Calculated properties

In the lab, unstrained BiO2 (C2/c) shows a band gap of 2.0 eV (powder). We ran r2SCAN+rVV10 on BiO₂ (space group C2/c, no. 15) (+3% (001) biaxial strain, out-of-plane dimension fixed) and found that its computed VBM–CBM gap is 1.3 eV. We ran revM06 on H₄PdO₂I₂ (space group Pmna, no. 53) (pressure: 2.5 GPa) and found that its computed VBM–CBM gap is 3.4 eV. When Hg₆S₂SeTe₃ (space group C2/m, no. 12) is calculated with GGA-PBEsol, the density of states within about 0.4 eV of the Fermi energy is 0.458 states/eV per atom. When Ni₂Ag₂In₅Bi (space group P3m1, no. 156) (pressure: 1 GPa) is calculated with r²SCAN, the density of states within about 0.2 eV of the Fermi energy is 0.452 states/eV per atom. When PtSn (P63/mmc) is measured, the volume is 19.78 Å³/atom (diffraction). When NiAs-type PtSn (space group P63/mmc) is calculated with PET-OMat-S (machine-learned potential), the atomic volume is 21 A^3/atom. We ran AM05 on NiAuPd₃Al (space group P6̄m2, no. 187) and found that its computed VBM–CBM gap is 0.0 eV. We ran GGA-PBEsol on Bi-IV (space group Cmce, no. 64) (ε_[010] = -3%, uniaxial) and found that its maximum first-shell bond length around bismuth is 3.750 Å and its average transverse strain is 1.109 %. We ran r2SCAN-L on ordered Rb₀.₅Na₀.₅CuH₂ (space group F4̄3m, no. 216) and found that its electron effective mass m* is 0.55 m0.